Computed values

* PdSn2 (Pnnm): MACE-MPA-0 (machine-learned potential) Voigt–Reuss–Hill shear modulus 17.57 GPa, E_VRH 48.53 GPa, Poisson's ratio (Voigt–Reuss–Hill average) 0.381, longitudinal wave speed c_L in a polycrystal 3.335 km s⁻¹, polycrystalline transverse sound velocity 1.462 km s⁻¹, Debye temperature from elastic constants 172.4 K [experimental value: PdSn2 (tetragonal, I41/acd): Debye temperature 172.2 K (calorimetric, low-temperature heat capacity)]
* K4CuP2S8 (P-1): PBEsol Voigt–Reuss–Hill shear modulus 7.59 GPa, E_VRH 19.46 GPa, maximum site-projected spin moment 0.340 Bohr magnetons, Poisson's ratio (Voigt–Reuss–Hill average) 0.281, longitudinal wave speed c_L in a polycrystal 3.261 km s⁻¹, polycrystalline transverse sound velocity 1.800 km s⁻¹
* In3Ga3P4As2 (P3m1): PET-MAD-S 1.6+D3(BJ) (machine-learned potential) Voigt–Reuss–Hill shear modulus 35.93 GPa, E_VRH 91.90 GPa, c11 118.2 GPa, c12 48.75 GPa, c13 34.08 GPa, c33 154.7 GPa
* Zr2TiPt (P4/mmm): EAM (force field) Voigt–Reuss–Hill shear modulus 27.28 GPa, E_VRH 76.34 GPa, c11 134.9 GPa, c12 123.0 GPa, c13 121.9 GPa, c33 132.7 GPa
* hcp elemental iron (P63/mmc): PBEsol (remark: doubtful: two programs disagree under PBEsol) Voigt–Reuss–Hill shear modulus 209.7 GPa, E_VRH 518.5 GPa, c11 610.8 GPa, c33 680.8 GPa, Poisson's ratio (Voigt–Reuss–Hill average) 0.236, longitudinal wave speed c_L in a polycrystal 8.006 km s⁻¹ [experimental value: Fe (Im-3m): shear modulus 81.2 GPa (polycrystal, 10 MHz pulse-echo), Young's modulus 210 GPa (99% Fe); Fe (phase not stated): longitudinal speed of sound 5950 m/s (polycrystal, 293 K, isotropic, unbounded solid); Fe (α, Im-3m): Poisson's ratio 0.28 (293 K)]
* CdHg4Zn3Se8 (R3m): PET-OMat-S (machine-learned potential) Voigt–Reuss–Hill shear modulus 18.16 GPa, E_VRH 48.12 GPa, c11 72.08 GPa, c12 31.73 GPa, c13 30.35 GPa, c33 84.78 GPa
* TaNi5 (C2/m): MACE-MPA-0 (machine-learned potential) Voigt–Reuss–Hill shear modulus 84.42 GPa, E_VRH 223.2 GPa, Poisson's ratio (Voigt–Reuss–Hill average) 0.322, longitudinal wave speed c_L in a polycrystal 5.413 km s⁻¹, polycrystalline transverse sound velocity 2.772 km s⁻¹, Debye temperature from elastic constants 404.4 K
* TiV5C3 (R3): SevenNet-0 (machine-learned potential) (remark: doubtful: the cell is unstable against strain in DFT) Voigt–Reuss–Hill shear modulus 66.30 GPa, E_VRH 175.6 GPa, c11 261.6 GPa, c12 93.46 GPa, c13 125.0 GPa, c33 295.0 GPa